Calculated properties

formula  space group  case  method  remark  calculated band gap [eV]  measured
Ga₂Ta₃N (0 0 1) surface  P4₁32  3.5 Å film  DFT-HSE06  -  0.0  -
Al₄Ni₄CoTi (0 1 0) surface  Cm  8.1 Å film  DFT-HSE06  -  0.0  -
SrMg2Zn2In2  R-3m  (11-20) surface, 4.6 Å film  DFT-PBEsol  -  0.0  -
TaLa₂LiO₆ (112̄0) surface  R3̄  8.5 Å film  DFT-PBEsol  doubtful: the cells may differ in a second way, such as a distortion that only some of them made, so their differences needn't come from the stated change  3.6  -
InNiSb  F-43m  (110) surface, 10.9 Å film  DFT (LDA)  -  0.0  -
AuKCl₂ (112̄0) surface  P6₃/mmc  7.4 Å film  DFT-HSE06  -  4.8  -
K₂Na₂Ag₂SbBi  Pm  -  DFT (LDA)  -  0.9  -
orthorhombic lead chloride (0 0 1) surface  -  10.0 Å film  DFT-HSE06  -  3.8  bulk PbCl2 (orthorhombic, Pnma): band gap 4.86 eV (5 K, from n=1 and n=2 excitons, assumed hydrogenic, exciton series)
platinum diselenide  R3̄m  sheet, 3 layers  HSEsol  -  1.2  PtSe2 (layered 1T, P-3m1): band gap 0.6 eV (few layers, 2 layers, scanning tunneling spectroscopy)
Hf₅ScC₆  -  (010) film, about 10 Å thick ({110} on the underlying cubic axes), with Ta for the outermost Hf  DFT-r2SCAN  -  0.0  -
Ga₃Nb₅  -  (101) film, about 11 Å thick, with Hf for the outermost Nb  HISS  -  0.0  -
GaZn₂AgS₄  I4̄2m  -  DFT-r2SCAN  -  2.0  -
PdSr₃Ba₂ (1 0 0) surface  Immm  8.8 Å film  DFT-r2SCAN  -  0.0  -
Ga₂La₃Ge₄ (1 1 0) surface  C2/m  12.0 Å film  DFT-HSE06  -  0.0  -
Ni₂ZrMg (0 1 0) surface  Amm2  8.4 Å film  DFT-HSE06  -  0.0  -
MgCdZnS3  Imm2  -  DFT-HSE06  -  3.1  -
Bi₂La₃Te (0 1 0) surface  Immm  9.8 Å film  DFT-HSE06  -  0.0  -
SnCu₂Sr (112̄0) surface  R3̄m  4.4 Å film  DFT-r2SCAN  doubtful: the gap is so narrow that the bands may be crossed or inverted  0.1  -
InGa5Te3Se3  Cm  sheet, 2 layers  DFT (LDA)  -  1.4  -
K₂SBr₃Cl₃  Fmm2  -  DFT-HSE06  -  2.4  -
Cu₂CaSrAs₂ (112̄0) surface  P3̄m1  4.2 Å film  DFT-HSE06  -  1.4  -
TiGeO₄ (1 0 0) surface  I4̄m2  3.7 Å film  DFT-HSE06  -  5.2  -
Y₄N₂STe₂  C2/m  -  DFT-HSE06  -  1.5  -
Al₆Ag₂Ni₃Co  I4mm  -  HISS  -  0.0  -